First-principles data

crystal, space group, system, experimental value, theory, remark, result
K2Li2HfS4, C2/m, -, -, PET-OMAD-S+D3(BJ) (machine-learned potential), -, polycrystalline shear modulus in the Voigt-Reuss-Hill approximation 29.71 GPa; E_Hill 73.03 GPa; Poisson's ratio (Hill) 0.229; aggregate compressional wave velocity V_P 4.748 km/s; polycrystalline shear wave velocity 2.815 km/s; elastic Debye temperature θ_D 344.1 K
Ga5Al3Se5S3, P3m1, -, -, TASK, -, calculated minimum direct band gap 2.561 eV
BiNbO4, I41/a, -, "BiNbO4 (Pnna): highest zone-centre phonon = 894 cm⁻¹ (powder, Raman scattering at room temperature)", PBEsol, without LO-TO splitting, highest-frequency Γ mode without LO–TO splitting 771 cm^-1
Ta2RhPt, Cmmm, -, -, rev-vdW-DF2, -, density of electronic states g(E) within roughly 0.2 eV on either side of the Fermi level 0.689 states/eV per atom; mean magnitude of the group velocity on the Fermi surface 5.655 10⁵ m/s
PdGeF6, R-3m, -, -, PBEsol, doubtful, effective mass of electrons 1.01 mₑ
Pb6S5Se, C2/m, under uniaxial strain of -0.8% in the [100] direction, -, HSE06, -, calculated bandgap 0.79 eV
Nb3VCr2Co2, Cmmm, -, -, PET-OMat-S (machine-learned potential), -, heat of formation -0.03 eV/atom
Zr3Pd4P4, I-42m, -, -, r2SCAN, -, calculated bandgap 0.00 eV